Computed values

According to PBE, Cl1 Mg2 P1 (R3m) (biaxially strained by +1.2% in the (0001) plane) has a volume of 26.3 Å³/atom. At the GFN1-xTB (tight binding) level, Ti3CN2 (C2/c) shows a volume of 9.4 Å³/atom. According to PET-MAD-S 1.6 (machine-learned potential), ordered W₀.₇₅Mo₀.₂₅S₃ (P4/mmm) has a volume of 25.3 Å³/atom. According to SevenNet-0+D3(BJ) (machine-learned potential), ordered Mg₀.₅Zn₀.₅Se (Pmn2₁) has a volume of 24.3 Å³/atom. According to PET-OMAD-S (machine-learned potential), Au2 Ge1 Na2 Pb1 (Cm) has a volume of 22.3 Å³/atom. At the r2SCAN+D4 level, rhombohedral lanthanum gallium oxide (R3̄c) (uniaxially strained by +0.75% along [0001]) shows a volume of 11.7 Å³/atom. When unstrained LaGaO3 (R-3c) is measured, the volume is 11.91 Å³/atom (diffraction). According to LDA, wurtzite aluminium nitride has a volume of 10.1 Å³/atom. In the lab, it shows a volume of 10.43 Å³/atom (diffraction). At the PBEsol level, B2 NiAl (Pm-3m) (+0.75% biaxial strain in the (001) plane) shows a volume of 11.8 Å³/atom. Measurements on unstrained NiAl (Pm-3m) find a volume of 11.96 Å³/atom (diffraction).